DFT results

With PBEsol, we obtain for Al2SbAs in R3m (-2.4% biaxial strain in the (0001) plane) a volume of 25.1 Å³/atom. With PBEsol, we obtain for CGeSi₄ in Imm2, no. 44 (remark: without LO-TO splitting) a highest-frequency Γ mode without LO–TO splitting of 577 1/cm. With LDA, we obtain for ScInN2 in I41/amd an energy per atom referenced to the R3̄m structure of 22.53 meV/atom. Calculations on natroxalate (NaCO₂) (+0.5% [010] uniaxial strain) with WC (remark: doubtful) yield a hole effective mass (harmonic mean over directions) of 5.657 m₀. With PBE+U, we obtain for Li₃CrFe₄O₈ in C2/m, no. 12 a formation energy per atom of -1.94 eV/atom. Calculations on CsCl-type AgLa in Pm-3m (-1% biaxial strain in the (001) plane) with PET-MAD-S 1.6 (machine-learned potential) (remark: without LO-TO splitting) yield a highest-frequency Γ mode without LO–TO splitting of 92 1/cm. With MACE-MPA-0 (machine-learned potential), we obtain for cubic perovskite KBiO3 in Pm-3m (at 2 GPa) a B_0 of 84 GPa. With PBEsol, we obtain for ScInGaAlO₆ in R3, no. 146 ((0001) in-plane biaxial strain of +1.5%) an E_strained − E_unstrained of 5.496 meV/atom and an average in-plane stress (σ_xx + σ_yy)/2 (tensile > 0) of 5.814 GPa. Calculations on TaNS in P2₁/c, no. 14 with LDA yield a calculated bandgap of 0.00 eV. With rev-vdW-DF2, we obtain for Cu₃Fe₃SSe₅ in P3m1, no. 156 ((0001) in-plane biaxial strain of +2%) a magnetic moment per atom of 0.64 Bohr magnetons per atom. Calculations on IrPt3 in P4/mmm with WC yield a density of states N(E) averaged over approximately E_F ± 0.2 eV of 1.633 states/eV per atom. With PBEsol+D3(BJ), we obtain for AsI₃ in R3̄, no. 148 (uniaxially strained by +1.6% along [11̄00], zero transverse strain) a CBM effective mass of 0.76 m₀. Calculations on TiNbVN₃ in Imm2, no. 44 with MACE-MPA-0 (machine-learned potential) (remark: without LO-TO splitting) yield a highest-frequency Γ mode without LO–TO splitting of 537 1/cm. With PBEsol, we obtain for 4H-SiC in P6₃mc, no. 186 ((0001) in-plane biaxial strain of -1.2%) a length of lattice vector a of 3.045 Å, a lattice parameter c of 10.11 Å, a crystal density of 3.283 g/cm³, a mean distance to the closest neighbouring atom of 1.870 Å, a d_min(Si–first shell) of 1.869 Å and a d_max from Si to its first coordination shell of 1.892 Å. In the lab, unstrained SiC (4H, P63mc) shows a = 3.081, c = 10.085 Å and a density of 3.21 g/cm³. With PET-OMat-S (machine-learned potential), we obtain for anti-Ruddlesden-Popper Ca4Sb2O in I4/mmm (-2% biaxial strain in the (001) plane) an E_strained − E_unstrained of 7.054 meV/atom and an average in-plane stress (σ_xx + σ_yy)/2 (tensile > 0) of -2.282 GPa. With PBEsol, we obtain for TiVCN in P4/mmm, no. 123 (+3% [001] uniaxial strain) a volume of 9.3 Å³/atom. With r²SCAN, we obtain for PtNi3Si4 in Pm (+3.38% shear strain between [100] and [010]) a density of states N(E) averaged over approximately E_F ± 0.2 eV of 0.286 states/eV per atom. With WC, we obtain for CuInSe₂ in P4̄m2, no. 115 (+2% biaxial strain in (001), no Poisson relaxation) (remark: without LO-TO splitting) a highest-frequency Γ mode without LO–TO splitting of 194 1/cm. Experiment gives unstrained CuInSe2 (I-42d) a highest zone-centre phonon of 212 cm⁻¹ (unpolarised far-infrared reflectivity). With rigid-ion Morse (force field), we obtain for ordered Ge₀.₅Sn₀.₂₅Si₀.₂₅O₂ in Pm, no. 6 ((001) in-plane biaxial strain of +1%) an E_strained − E_unstrained of 2.679 meV/atom and an average in-plane stress (σ_xx + σ_yy)/2 (tensile > 0) of 4.379 GPa. With rev-vdW-DF2, we obtain for WTiS₂Se₂ in P3m1, no. 156 (under 1.5 GPa pressure) a relative volume change of -3.310 %. Calculations on Ta₃Zr₂NbN₃ in Cm, no. 8 with PET-OMat-S (machine-learned potential) yield a volume of 14.3 Å³/atom. Calculations on ordered Ge₁.₅Si₁.₅N₄ in P6̄, no. 174 ((0001) in-plane biaxial strain of +1.5%) with PBE yield a volume of 11.9 Å³/atom. With PBEsol+U, we obtain for ordered Hf₀.₂₅Zr₀.₂₅Ti₀.₅S₂ in Pm, no. 6 (remark: doubtful) a hole effective mass (harmonic mean over directions) of 0.748 m₀. Calculations on Ta in Im3̄m, no. 229 ((110) in-plane biaxial strain of +1.5%) with spline MEAM (force field) yield a volume of 18.6 Å³/atom. When unstrained Ta (Im-3m) is measured, the volume is 18.01 Å³/atom (diffraction).